Simulation summary

* Ir4KP2Zn2 (space group P4/mmm): r2SCAN formation energy -0.46 eV per atom
* SrSiB2O6 (space group P1): r2SCAN calculated least direct gap 6.31 eV
* ClCoI (space group Cc): r2SCAN+U+rVV10 formation energy -0.61 eV per atom
* NaLi2AlH6 (space group P21): r2SCAN calculated least direct gap 4.13 eV
* SnCl2 (stannous chloride) (space group P6_3/m): r2SCAN+rVV10 volume 27.2 Å³ per atom [measured: SnCl2 (Pnma): volume 26.49 Å³/atom (diffraction)]
* F6InPa (space group P4_2/m): r2SCAN calculated least direct gap 1.87 eV
* YMgAu (space group P-62m): r2SCAN bulk modulus 76 GPa
* Ca2H2O5Si (space group Pbca): r2SCAN volume 11.5 Å³ per atom [measured: volume 11.61 Å³/atom (diffraction)]
* U2AsP (space group C2/c): r2SCAN largest atomic moment 2.35 μB, size of the spin polarisation at Fermi level 60 %
* CdI2-type vanadium diiodide: r2SCAN volume 34.2 Å³ per atom
* wurtz-stannite Cu2HgSe4Si: r2SCAN density 6.19 g/cm³, energy above competing phases -3 meV/atom, cohesive energy 3.23 eV/atom [measured: density 6.248 g/cm³ (wurtz-stannite, 300 K, X-ray)]
* B2O5Zn2 (space group Imm2): HSE06 calculated band gap 4.99 eV
* Lu2O6PbSr (space group R3): r2SCAN density 8.51 g/cm³, energy above competing phases 46 meV/atom, cohesive energy 5.88 eV/atom
* Co2GeLi (space group Fm-3m): r2SCAN density 7.71 g/cm³, energy above competing phases 98 meV/atom, cohesive energy 3.80 eV/atom, states at Fermi level 0.37 per eV per atom
* Ca2Co2O5 (space group Pnma): r2SCAN+U formation energy -2.12 eV per atom
* LiFeV2O7 (space group C2): r2SCAN+U volume 12.1 Å³ per atom
* Ca5Ir2N6 (space group I4/mmm): r2SCAN formation energy -0.74 eV per atom
* NaYHg4O4 (space group C2/m): r2SCAN bulk modulus 53 GPa
* Cl6LuY (space group P-6): r2SCAN+rVV10 density 4.25 g/cm³, energy above competing phases 27 meV/atom, cohesive energy 4.73 eV/atom
* Cl3H3NP (space group P2_1/m): r2SCAN+rVV10 net magnetic moment 0.00 μB per atom
* FePbSb2Te5 (space group P4_2/m): r2SCAN+rVV10 largest atomic moment 3.33 μB, magnetisation 0.00 T, size of the spin polarisation at Fermi level 0.0 %, lead of parallel spins over the best other order -63 meV per magnetic atom
* CaF6Mg2 (space group I4/mmm): r2SCAN formation energy -3.83 eV per atom
* KO6Pd3 (space group C222_1): PBE largest atomic moment 0.39 μB, magnetisation 0.01 T, size of the spin polarisation at Fermi level 5 %, lead of parallel spins over the best other order 155 meV per magnetic atom
* GeLaMn (space group P4/nmm): r2SCAN volume 22.9 Å³ per atom